| formula | space group | case | method | volume [Å³ per atom] | experimental value |
|---|---|---|---|---|---|
| SrNbNO2 | I4/mcm | - | PET-MAD-S 1.6 (machine-learned potential) | 13.0 | - |
| F6 Hg1 Rb2 | Fm-3m | - | PBEsol | 17.9 | - |
| C2 Cd1 Ga1 Zr4 | P-6m2 | - | r²SCAN | 17.7 | - |
| Ga3 Ti1 | Pm-3m | - | HSE06 | 15.6 | Ga3 Ti1 (I4/mmm): volume = 15.67 Å³/atom (diffraction) |
| Zr5Al3 | I4/mcm | -1.5% uniaxial strain along [001] | MACE-MPA-0 (machine-learned potential) | 20.4 | - |
| Mn1 Sb2 Tb1 | P4/nmm | -1.2% biaxial strain in the (001) plane | PET-OMat-S (machine-learned potential) | 23.7 | - |
| Mg3Nb6O11 | P-3m1 | -0.75% biaxial strain in the (10-10) plane | PBEsol | 11.6 | unstrained Mg3Nb6O11 (P-3m1): volume = 11.80 Å³/atom (diffraction) |
| Fe | Fm-3m | - | PBEsol | 9.9 | volume = 11.58 Å³/atom (diffraction) |
| Ba2CaTaO6 | C2/m | - | MACE-MPA-0 (machine-learned potential) | 15.9 | - |
| Hg4SnSe2Te3 | R3m | - | r²SCAN | 27.1 | - |
| kesterite Cu2ZnSiS4 | - | - | PBEsol | 17.6 | Cu2ZnSiS4 (Pmn21): volume = 18.26 Å³/atom (296 K, diffraction) |
| Ba2 O5 Sc2 | C2/m | - | MACE-MPA-0 (machine-learned potential) | 17.2 | - |
| Mo6SnPb | Pm-3 | +0.75% biaxial strain in the (001) plane | PBEsol | 16.6 | - |
| Ag2 In1 Sb1 Se4 | C2 | - | HSE06 | 29.7 | - |
| C2 Cl4 N3 P1 | Cmcm | at 0.5 GPa | r2SCAN+D4 | 18.7 | - |
| Al1 Ga1 Hg1 Ni3 | Pmmm | +0.5% biaxial strain in the (001) plane | PBEsol | 12.9 | - |